DFT results

## SnNi₂Sb, thin (010)-oriented layer, approximately 10 Å thick, indexed in the ordered unit cell, with Au on the outermost Sn sites
HISS results
calculated electronic band gap: 0.00 eV

## PtFe₈(100) surface (No. 139), 4.3 Å slab
HISS results
calculated electronic band gap: 0.00 eV

## TaTi(110) surface (No. 123), 8.2 Å slab
HSE06 hybrid DFT results
calculated electronic band gap: 0.00 eV

## RuSbAs (No. 14)
TM results
calculated electronic band gap: 0.24 eV

## Rb₂TeO₂F₄ (No. 87)
HSE06 hybrid DFT results
calculated electronic band gap: 5.42 eV

## Pd8CuIn2, (100) film, about 13 Å thick (on the ordered crystal's own axes)
HSE03 results
calculated electronic band gap: 0.00 eV

## Ga₃InSb₄Se₄Te₈ (No. 6)
r2SCAN+D3(BJ) results
calculated electronic band gap: 0.00 eV

## discandium trisulfide(010) surface (No. 70), 10.3 Å slab
HSE06 hybrid DFT results
calculated electronic band gap: 2.19 eV
experimental value: bulk Sc2S3 (Fddd): band gap 2.53 eV (powder, diffuse reflection spectroscopy)

## AlGa₂B₂As₅(010) surface (No. 8), 7.4 Å slab
HISS results
calculated electronic band gap: 1.76 eV

## GaSc(100) surface (No. 63), 7.9 Å slab
HISS results
calculated electronic band gap: 0.00 eV

## ZnCu₄Mg₅(101) surface (No. 123), 9.2 Å slab
HSE06 hybrid DFT results
calculated electronic band gap: 0.00 eV

## GaCu₂LiS₄ (No. 42)
optPBE-vdW results
calculated electronic band gap: 0.00 eV

## GaCo₂Nb₂Sb (No. 122)
GAM results
calculated electronic band gap: 0.65 eV

## NiIrGe₂ (No. 26)
HSE06 hybrid DFT results
calculated electronic band gap: 0.00 eV

## IrLa₂Ca, thin (112̄0)-oriented layer, approximately 8 Å thick, indexed in the ordered unit cell, with Ba on the outermost Ca sites
HISS results
calculated electronic band gap: 0.00 eV

## CdMgTe₂(010) surface (No. 12), 8.4 Å slab
HSE06 hybrid DFT results
calculated electronic band gap: 0.87 eV

## Zn₅NiSc₆(010) surface (No. 65), 20.8 Å slab
HISS results
calculated electronic band gap: 0.00 eV

## TiVSn2S8 (P2/m)
HSE06+D3(BJ) results
remark: doubtful
calculated electronic band gap: 0.49 eV

## AgHg2AlS4 (I-42m), (100) surface, 5.8 Å film
HISS results
calculated electronic band gap: 3.56 eV

## Si2GeN4 (P21/m), (010) surface, 4.4 Å film
HSE06 hybrid DFT results
calculated electronic band gap: 1.79 eV

## Bi₄In₃AlRb₄H₄ (No. 156)
HSE06 hybrid DFT results
calculated electronic band gap: 0.55 eV

## SnZrS₃Se (No. 31), free-standing 2D crystal, 1-layer slab
HISS+SOC results
calculated electronic band gap: 1.16 eV

## MoWS₃Se (No. 12)
r2SCAN+rVV10 results
calculated electronic band gap: 0.93 eV

## Hf2Ni2Sn (P42/mnm)
HSE06 hybrid DFT results
calculated electronic band gap: 0.00 eV

## Zn₂Mg₃SSe₄ (No. 5)
AK13 results
calculated electronic band gap: 4.17 eV

## CdCaBaPAs(100) surface (No. 36), 4.4 Å slab
r2SCAN meta-GGA results
calculated electronic band gap: 1.05 eV

## TiCaSeO₆ (No. 149)
HSE06 hybrid DFT results
calculated electronic band gap: 3.84 eV

## Al₂Ga₃P₄Sb(112̄0) surface (No. 160), 5.9 Å slab
HSE06 hybrid DFT results
calculated electronic band gap: 0.75 eV

## MgRb₂HF₃, thin (100)-oriented layer, ~10 Å slab cut parallel to the {100} planes of the tetragonal parent structure
WC results
remark: doubtful: the pseudopotential, basis or grid may have caused an error
calculated electronic band gap: 4.41 eV

## In₃Al₂AgSe₈ (No. 81)
GW (G0W0 from PBEsol) results
calculated electronic band gap: 1.28 eV

## Pb₂STe(112̄0) surface (No. 160), 8.5 Å slab
GGA-PBEsol results
calculated electronic band gap: 1.18 eV

## Ni₂La₂Ca(100) surface (No. 65), 6.2 Å slab
r2SCAN+rVV10 results
calculated electronic band gap: 0.00 eV